DFT results

Task: estimate the PET-OMat-S (machine-learned potential) result for LiCuIn2Se4 (lithium copper indium selenide) [#82] (-0.5% biaxial strain in the (001) plane).
Answer: E_strained − E_unstrained 0.188 meV atom⁻¹ and direction-averaged in-plane stress σip (positive for tension) -0.233 GPa

Q: What does DFT-PBEsol give for BaSr2O3 (barium strontium oxide) [#164] (-3% uniaxial strain along [0001], other dimensions held)?
A: The E_strained − E_unstrained is 8.324 meV atom⁻¹ and the stress along the uniaxial loading direction (positive for tension) is -4.673 GPa.

Task: estimate the DFT-PBE result for TaZr2C3 (tantalum zirconium carbide) [#139].
Answer: density of states N(E) averaged over approximately EF ± 0.2 eV 0.235 states/eV per atom

Q: What does DFT-PBE give for B2NP [R3m] (remark: doubtful: the gap is so narrow that the bands may be inverted)?
A: The direction-averaged hole mass mh (harmonic mean) is 0.298 m_e.

Q: What does GFN1-xTB (tight binding) give for rock-salt TiN [#225] (-3.6% uniaxial strain along [111], other dimensions held) (remark: without LO-TO splitting)?
A: The top zone-centre optical mode is 320 cm-1.

Task: estimate the rev-vdW-DF2 result for Mo2SSe2Te [#156] (+1.5% biaxial strain in the (0001) plane).
Answer: unit-cell edge length a 3.373 angstrom, unit cell dimension c 12.98 angstrom, crystallographic density Dx 6.613 g/cm^3, average distance from each atom to its closest neighbor 2.545 angstrom, shortest bond length from S to its first coordination sphere 2.452 angstrom and distance from S to its farthest first-shell neighbor 2.452 angstrom

Task: estimate the rev-vdW-DF2 result for MgSc intermetallic [#221].
Answer: atomic volume 22.8 A^3/atom

Q: What does DFT-r2SCAN give for Li3TiFe4O8 (lithium titanium iron oxide) [#2]?
A: The magnetic moment is 0.03 Bohr magnetons per atom.

Task: estimate the DFT-PBEsol result for AgCrS2 (silver chromium sulfide) [#160].
Answer: unit-cell edge length a 3.476 angstrom, unit cell dimension c 20.00 angstrom, crystallographic density Dx 5.334 g/cm^3 and average distance from each atom to its closest neighbor 2.374 angstrom
In the lab, it shows a = 3.496, c = 20.53 Å (rhombohedral).

Task: estimate the DFT-PBEsol result for Ba2SrZr3O9 [Cmmm] (remark: doubtful).
Answer: direction-averaged hole mass mh (harmonic mean) 1.225 m_e

Q: What does DFT-PBE give for HfZrSi2O8 [I-4m2]?
A: The crystallographic density Dx is 5.644 g/cm^3, the average distance from each atom to its closest neighbor is 1.723 angstrom, the unit-cell edge length a is 6.661 angstrom, the unit cell dimension c is 6.019 angstrom and the average distance from the Zr site to its 8 nearest neighbors is 2.216 angstrom.

Q: What does DFT-PBE give for Fe2Co4ZnSi (iron cobalt zinc silicide) [#166] (remark: doubtful: it includes the strain energy of another functional's geometry)?
A: The heat of formation is -0.24 eV atom⁻¹.

Task: estimate the WC result for an isolated sheet of CdBiS2Cl.
Answer: average electron effective mass 0.20 m_e

Task: estimate the DFT-r2SCAN result for LiBiO3 [R-3c] (on the lattice of LiNbO3).
Answer: calculated smallest valence-to-conduction band gap at the same k-point 1.878 eV
Measurements on unstrained LiBiO3 (Pccn) find an optical gap of 1.8 eV (diffuse reflectance).

Q: What does DFT (LDA) give for La2YAlO6 [R-3]?
A: The calculated bandgap energy is 4.32 eV.

Task: estimate the r²SCAN+rVV10 result for ZrPdS4 (zirconium palladium sulfide) [#10].
Answer: average electron effective mass 0.38 m_e

Q: What does DFT-PBEsol give for an isolated sheet of Sb2SeTe2 (remark: doubtful)?
A: The conduction band minimum below the vacuum level is 4.15 eV.

Task: estimate the DFT-PBE result for AlTaO4 (aluminum tantalum oxide) [#109] (+1.5% biaxial strain in the (001) plane).
Answer: strain along the (001) plane normal -0.875 %

Task: estimate the LDA (VWN) result for an isolated sheet of Ge2SeTe (+2% biaxial strain in its plane).
Answer: calculated bandgap energy 0.78 eV

Q: What does DFT-PBE give for InGaAl2N4 (indium gallium aluminum nitride) [#6] (+4.5% shear strain between [001] and [010])?
A: The E_strained − E_unstrained is 6.982 meV atom⁻¹ and the τ_shear is 4.088 GPa.

Task: estimate the DFT-PBEsol result for GeSn5 [#156].
Answer: crystallographic density Dx 5.652 g/cm^3, average distance from each atom to its closest neighbor 2.733 angstrom, unit-cell edge length a 4.517 angstrom, unit cell dimension c 11.08 angstrom and average distance from the Sn site to its 4 nearest neighbors 2.781 angstrom

Task: estimate the PBE+D3(BJ) result for InAlPAs [#25].
Answer: calculated bandgap energy 1.12 eV

Task: estimate the DFT-PBEsol result for In4P3As [#156].
Answer: atomic volume 26.1 A^3/atom

Q: What does WC give for MnRu [Pm-3m]?
A: The degree of spin polarisation around EF is 63.20 % and the largest on-site spin moment is 2.905 μB.

Task: estimate the DFT-PBE result for TaW [Cmmm].
Answer: lowest zone-centre optic mode frequency (negative when imaginary) 137.5 cm-1

Q: What does DFT-r2SCAN give for TlSbO3 [#148] (remark: doubtful)?
A: The unit cell dimension c is 21.99 angstrom.
In the lab, it shows a = 5.315, c = 21.514 Å (powder, X-ray diffraction).

Q: What does DFT (LDA) give for Ge4S2SeTe [#6]?
A: The direction-averaged hole mass mh (harmonic mean) is 0.704 m_e.

Task: estimate the vdW-DF result for TiRuC (titanium ruthenium carbide) [#189].
Answer: density of states N(E) averaged over approximately EF ± 0.2 eV 0.628 states/eV per atom

Task: estimate the SevenNet-l3i5 (machine-learned potential) result for Ba4HfO6 (barium hafnium oxide) [#167] (+1.5% uniaxial strain along [0001]).
Answer: E_strained − E_unstrained 2.178 meV atom⁻¹ and stress along the uniaxial loading direction (positive for tension) 2.440 GPa

Task: estimate the DFT-r2SCAN result for KLaRu2O6 [P4/mmm].
Answer: density of states N(E) averaged over approximately EF ± 0.2 eV 0.302 states/eV per atom and degree of spin polarisation around EF -45.88 %

Task: estimate the LAK result for TaSiGe2 [#160].
Answer: density of states N(E) averaged over approximately EF ± 0.2 eV 0.604 states/eV per atom and mean carrier speed at the Fermi energy 3.018 10⁵ m/s

Q: What does PBE0 give for CsCl-type CsH [Pm-3m]?
A: The calculated smallest valence-to-conduction band gap at the same k-point is 4.325 eV.
In the lab, CsH (Fm-3m) shows a band gap of 4.4 eV (at zero pressure).